Calculated properties

Cu2InGa in P4/mmm was studied in r2SCAN+SOC, where its density of states within about 0.2 eV of the Fermi level equals 0.329 states/eV per atom. Ge (at a pressure of 3 GPa) was studied in r²SCAN, where its lattice constant a equals 5.603 Å, its density equals 5.486 g/cm³, its mean distance to the nearest neighbour equals 2.426 Å, its shortest distance from Ge to its first shell of neighbours equals 2.426 Å, its longest distance from Ge to its first shell of neighbours equals 2.426 Å and its change in volume equals -3.767 %. When Ge (diamond, Fd-3m) at ambient pressure is measured, a = 5.66 Å (300 K). When Ge (fcc, Fd-3m) at ambient pressure is measured, the density is 5.32 g/cm³ (293 K). GaSb was studied in r²SCAN, where its highest zone-centre vibration of the computed cell equals 223.4 cm⁻¹. Within LDA, Ag8CuNi in Cmmm is found to have a density of states within about 0.2 eV of the Fermi level of 0.320 states/eV per atom. Within r2SCAN-L, Pd9MgZn2 in P-3m1 is found to have a density of states within about 0.4 eV of the Fermi level of 0.876 states/eV per atom and an energy of mixing from Pd3Zn and Pd3Mg in the Pm-3m structure of 2.037 meV/atom. Within GGA-PBEsol, K3VO4 in I-42m (-2% biaxial strain in the (001) plane) is found to have a volume of 19.5 Å³/atom. In the lab, unstrained K3VO4 (I-42m) shows a volume of 17.82 Å³/atom (diffraction). Within HSE06, Cd2Si3GeO10 in P-1 is found to have a calculated band gap of 4.76 eV. Ca3AgMg2 in P4/mmm was studied in MACE-MPA-0 (machine-learned potential), where its volume equals 29.3 Å³/atom. YPdP in P63/mmc (+3% biaxial strain in the (0001) plane) was studied in vdW-DF2, where its volume equals 21.3 Å³/atom. Within N12-SX, AlB3SbAs3 in Pm is found to have a calculated band gap of 1.19 eV. Y2ScCu3 in P4/mmm was studied in HSE06, where its volume equals 20.0 Å³/atom. CrWPt8Pd2 in Fmmm was studied in r²SCAN, where its formation energy equals -0.19 eV/atom. TaFePtPd in I-4m2 was studied in GGA-PBEsol, where its formation energy equals -0.37 eV/atom. Within GGA-PBEsol, Ca2CrO4 in I4/mmm is found to have a density of states within about 0.2 eV of the Fermi level of 0.332 states/eV per atom, a spin polarisation near the Fermi level of 87.21 % and a largest spin moment on one atom of 1.469 μB. InGa2BSb4 in Pm was studied in MACE-MPA-0 (machine-learned potential) (remark: without LO-TO splitting), where its highest zone-center phonon frequency equals 409 cm-1. Within LAK, Si5CGe4 in I-4m2 (remark: doubtful: so small a gap may close between the k-points) is found to have a calculated band gap of 0.10 eV. Zr3GeO8 in I-42m ([001]–[110] shear strain: +0.75%) was studied in r²SCAN, where its static dielectric constant equals 23.0. Al4SnSb in P4/mmm was studied in MACE-MPA-0 (machine-learned potential) (remark: without LO-TO splitting), where its highest zone-center phonon frequency equals 247 cm-1. SrCu2Ge in R-3m was studied in r²SCAN, where its volume equals 20.3 Å³/atom. Within GGA-PBEsol, Mg5PdSn in P4/mmm is found to have an elastic constant C33 of 80.23 GPa, an elastic constant C44 of 37.88 GPa, a Poisson's ratio (Hill average) of 0.251, a longitudinal speed of sound in a polycrystal of 4.971 km/s, a transverse speed of sound in a polycrystal of 2.868 km/s and an elastic Debye temperature of 343.8 K. MgCdHgSeTe2 in P1 was studied in evGW0@r2SCAN, where its calculated band gap equals 1.54 eV. Within r2SCAN+D4, spinel CdIn2O4 in Fd-3m (uniaxial strain ε = -1% along [001]) is found to have a calculated smallest direct gap of 1.667 eV. Hf2Ta2CN3 in Cmmm (constrained to the Hf2Zr2CN3 lattice) was studied in r2SCAN+SOC, where its calculated band gap equals 0.00 eV. Within r²SCAN, SrCdZnSi2 in I-4m2 is found to have a density of 5.125 g/cm³, a mean distance to the nearest neighbour of 2.682 Å, a lattice constant a of 4.462 Å, a lattice constant c of 10.47 Å and a mean distance from the Cd site to its 4 nearest neighbours of 2.651 Å.